Within r2SCAN, Cr2S3 in R-3c is found to have an E_f of -1.04 eV/atom. Measurements on Cr2S3 (phase not stated) find a formation enthalpy of -0.954 eV/atom (298 K). Sc2Ni3Si5 in Ibam was studied in r2SCAN, where its volume equals 13.9 Å³ per atom. Within r2SCAN, Li3PtPb in R3m is found to have a volume of 16.8 Å³ per atom. Within r2SCAN+U, nickel oxide in P63/mmc is found to have a maximum altermagnetic splitting ΔE_max of 0.52 eV, an average altermagnetic (AM) splitting of opposite-spin bands of 0.111 eV and an altermagnetic (AM) stabilisation energy ΔE = min(E_non-AM) − min(E_AM) of 36.0 meV per magnetic atom. Ni4GaSi in P21/m was studied in r2SCAN, where its computed energy gap equals 0.00 eV. Mn2Ga2S5 in P-3m1 was studied in r2SCAN+rVV10, where its calculated density equals 3.83 g/cm³, its energy relative to competing phases equals 14 meV/atom and its E_coh equals 4.10 eV/atom. In experiments on it, the density is 3.73 g/cm³ (trigonal). NaTi2Cl6 in R3 was studied in r2SCAN+U+rVV10 (remark: the magnetic order is undecided), where its net spin moment equals 0.33 μ_B/atom. Within r2SCAN, Si7O5(BO3)6 in P1 is found to have a calculated density of 1.77 g/cm³, an energy relative to competing phases of 32 meV/atom and an E_coh of 6.54 eV/atom. KCuGaF6 in P4/nmm was studied in r2SCAN+rVV10, where its calculated density equals 3.94 g/cm³ and its E_coh equals 4.11 eV/atom. BaAu2ThO4 in C2/m was studied in HSE06, where its net spin moment equals 0.00 μ_B/atom. Within HSE06, CrB2O4 in P21/c is found to have an E_g (HSE06) of 4.55 eV. Within r2SCAN+U, Zn2MnWO6 in R3 is found to have a maximum on-site magnetic moment of 4.11 μB, a net magnetization of 0.00 T and a min(E_non-FM) − E_FM of -2 meV per magnetic atom. Within r2SCAN+U, K3TiCl2F4 in P4/mmm is found to have a volume of 21.3 Å³ per atom. magnesium tetraphosphide in P21/c was studied in r2SCAN, where its calculated density equals 2.49 g/cm³, its energy relative to competing phases equals -111 meV/atom and its E_coh equals 3.45 eV/atom. As measured, it has a density of 2.56 g/cm³ (CdP4 type, powder, directly measured density). Within r2SCAN+D4, GeCl2F2 in P21/c is found to have a volume of 24.3 Å³ per atom. AgTiO2F in I4/mcm was studied in r2SCAN, where its net spin moment equals 0.00 μ_B/atom. Within r2SCAN+U, La2FeO5 in P21/m (remark: the magnetic order is undecided) is found to have a maximum on-site magnetic moment of 3.42 μB, a net magnetization of 0.38 T, a spin polarization ratio at the Fermi energy (absolute value) of 76 % and a min(E_non-FM) − E_FM of 1 meV per magnetic atom. RaV2F6 in P63/mmc (transition: Néel) was studied in r2SCAN+U fit to orders, mean field, where its Néel temperature in the mean-field approximation from a fit to the energies of magnetic configurations equals 805 K. Within PBEsol+DMFT at 600 K with a fixed double counting, paramagnetic, LaMnGe in P4/nmm (double counting: fixed, kelvin: 600) is found to have a DMFT bandgap E_g in the PM phase of 0.0 eV, a DMFT long-time local moment along one axis in the paramagnetic state, maximum over sites of 3.5 μB and a largest DMFT instantaneous on-site magnetic moment (z component) of 3.67 μB. Within r2SCAN, Ca7Mg in Im-3m is found to have a volume of 40.0 Å³ per atom. PtSbS in P213 was studied in r2SCAN, where its volume equals 20.3 Å³ per atom. cubic BaFeO3 in Pm-3m was studied in r2SCAN, where its weight fraction released as O2 in the first step equals 3.3 %. Within r2SCAN+rVV10, Sr2CrCl6 in P-1 is found to have a computed energy gap of 1.64 eV. MnSbS2Br in C2/m was studied in HSE06, where its redshift of the HSE06 gap E_g upon FM alignment of the moments equals 0.33 eV and its HSE06 band gap E_g for ferromagnetic ordering equals 1.93 eV. Within r2SCAN+U, Zn3FeInO6 in R3m is found to have a stabilisation energy of the lowest-energy order found (collinear or non-collinear) with respect to the candidate's own magnetic order of 15.9 meV per magnetic atom, a stabilisation energy of non-collinear magnetic order at fixed crystal structure of 19.0 meV per magnetic atom, an angle between the nearest non-collinear spins of 120 deg, a noncollinear (NCL) energy gain ΔE vs. the lowest collinear (CL) state of 15.9 meV per magnetic atom, a noncoplanar energy gain ΔE vs. the lowest collinear or coplanar spin arrangement of 0.0 meV per magnetic atom and an energy gain of the most stable spin configuration, collinear or otherwise, over ferromagnetic alignment of 226 meV per magnetic atom. ximengite (bismuth phosphate) was studied in PBE, where its volume equals 15.8 Å³ per atom. Measurements on it find a volume of 15.08 Å³/atom (diffraction). Hf10Mo3Si in P63/mmc was studied in r2SCAN, where its volume equals 20.4 Å³ per atom. Within r2SCAN+rVV10, Cs3Sb2I3Br6 in P3m1 is found to have a computed energy gap of 1.82 eV. Within r2SCAN fit to orders, Monte Carlo, hematite (ferric oxide) (transition: Néel) is found to have a T_N (fit to magnetic configurations) of 1162 K. Measurements on it find a Néel temperature of 948 K (α, weak ferromagnetism). Within r2SCAN, LaCuIn in P-62m is found to have a net spin moment of 0.00 μ_B/atom. NaSrIrH6 in F-43m was studied in r2SCAN, where its net spin moment equals 0.00 μ_B/atom. Within HSE06+D3, HfSnO4 in I41/a is found to have a computed E_g^dir of 5.11 eV, a calculated density of 9.05 g/cm³ and an energy relative to competing phases of 77 meV/atom.